AlH3 [Pnnm], (010) surface, 11.1 Å film by DFT (LDA) (remark: doubtful: it includes the strain energy of another functional's geometry) -> surface formation energy 0.55 J m⁻²
ThCoSn [P-62m] by PET-OMat-S (machine-learned potential) -> mean atomic volume 21.2 Å3/atom
(101̄1)-oriented hcp rhodium metal surface [P6₃/mmc], 6.2 Å thick film by optB88-vdW -> electron work function 5.35 eV; vs experimental value: Rh (fcc, Fm-3m): work function 4.75 eV (polycrystal)
NbW₂ intermetallic [Cmmm] by DFT-PBE -> unit-cell edge length a 3.217 Å, length of lattice vector b 4.535 Å, unit-cell parameter c 13.73 Å, ρ 15.28 g/cm³, mean nearest-neighbour (NN) spacing 2.761 Å, smallest interatomic separation 2.741 Å
(110)-oriented L10 PdNi surface [P4/mmm], 7.5 Å thick film by MACE-MPA-0 (machine-learned potential) -> surface formation energy 1.79 J m⁻²
NbSeTe [P3̄m1], two-dimensional structure, 2 layers thick by DFT (r2SCAN) -> theoretical bandgap energy 0.00 eV
Ge3SSeTe [P3m1], (11-20) surface, 4.0 Å film by DFT-PBEsol (remark: doubtful: the cells may differ in a second way, such as a distortion that only some of them made, so their differences needn't come from the stated change) -> surface formation energy 0.25 J m⁻²
SnSi3Ge4 [R3m], neutral Si-on-Sn antisite, 32-atom cell, from the pure elements by DFT-PBE -> E_f -0.30 eV
cesium manganese iodide [P6₃/mmc], neutral Mn vacancy defect, supercell of 30 atoms by DFT-PBEsol -> total spin magnetic moment of the cell 3.002 μ_B, highest spin moment of any atom 4.538 μ_B
Pb₂TeS [P4/mmm] by PET-OMat-S (machine-learned potential) -> heat of formation -0.41 eV/atom
(110)-oriented zincblende zinc(II) oxide surface, 9.7 Å thick film by MACE-MPA-0 (machine-learned potential) -> surface formation energy 0.94 J m⁻²
1T-platinum diselenide by DFT (LDA) -> DOS near EF (about ±0.2 eV) 0.259 states/eV per atom
MgInAlO₄ (magnesium indium aluminum oxide) [R3m], neutral antisite Al on the In sublattice, supercell of 28 atoms by HSE06@PBE -> theoretical widest DOS gap near the Fermi level EF 4.083 eV, theoretical gap between the highest occupied and lowest unoccupied levels 4.083 eV
scheelite calcium tungsten oxide by HSE06@PBE -> theoretical bandgap energy 5.85 eV
2H-tungsten disulphide, two-dimensional structure, 1-layer by HSE06@PBE -> electron affinity (EA) 3.45 eV; vs experimental value: WS2 (R3m): electron affinity 3.62 eV (film, 1 layer, inverse photoemission with UPS)
(010)-oriented HZO surface [P2₁/m], 5.4 Å thick film by DFT-PBE -> ionization potential (IP) 5.91 eV